First-principles data

| Crystal | Space group | System | Theory | Remark | Result | expt. |
|---|---|---|---|---|---|---|
| PtPdZn$_2$ | Pmmm, no. 47 | +1% (001) biaxial strain | GGA-PBEsol | - | maximum first-shell bond length around platinum 2.874 Å; strain perpendicular to the (001) plane -0.823 % | - |
| ilmenite-type sodium niobium oxide | R$\bar{3}$, no. 148 | - | HSE06@PBE | - | calculated band-gap energy 6.04 eV | NaNbO3 (Pbcm): band gap = 3.48 eV |
| HfGe$_2$SiO$_8$ | Pm, no. 6 | - | r2SCANh | - | calculated band-gap energy 3.44 eV | - |
| CaLaPd$_4$Ge$_4$ | C2/m, no. 12 | +1.5% [010] uniaxial strain | GGA-PBEsol | - | V/N 18.9 Å^3/atom | - |
| CoNiAl2 | P4/mmm | +2.4% biaxial strain in the (100) plane | LDA | - | frequency of the lowest Γ-point optical mode (negative values denote imaginary frequencies) 177.0 cm-1 | - |
| L12 MnPt$_3$ | Pm$\bar{3}$m, no. 221 | - | GGA-PBEsol | - | mean density of states in a window of roughly ±0.2 eV centred on E$_F$ 0.808 states/eV per atom; mean Fermi velocity ⟨v$_F$⟩ 4.092 10⁵ m/s; spin polarization P close to the Fermi level 28.71 %; largest atomic spin magnetic moment 3.686 μ_B; polarization-averaged intraband plasma energy 6.152 eV; bulk resistivity × MFP, directional mean 7.492 10⁻¹⁶ Ω m² | ordered moment = 3.6 μB (for Mn, 77 K, neutron diffraction with magnetization) |
| Ca$_2$Cd$_3$As$_3$ | P4mm, no. 99 | - | GGA-PBEsol | - | calculated band-gap energy 0.00 eV | - |
| AuScO$_2$ | P6$_3$/mmc, no. 194 | - | GW (G0W0 from PBE) | doubtful: the step to a band edge, which was taken from another method's bands, may not hold here | calculated smallest valence-to-conduction band gap at the same k-point 3.279 eV | - |
| InGaSb$_2$ | P3m1, no. 156 | P = 1.5 GPa | GGA-PBE | - | V/N 32.5 Å^3/atom | - |
| MoW$_2$S$_9$ | Cmmm, no. 65 | - | PET-MAD-S 1.6 (machine-learned potential) | without LO-TO splitting | top zone-centre optical mode 448 cm-1 | - |
| Li2MnSbO4 | Pmn21 | - | PBE+U | - | calculated lowest unoccupied minus highest occupied band energy on the Brillouin-zone sampling grid (can exceed the band gap, 0 if smaller than 0.1 eV) 0.00 eV | - |
| SnSiSSe$_3$ | - | 2D form | r²SCAN | doubtful | VBM depth below vacuum 5.86 eV | - |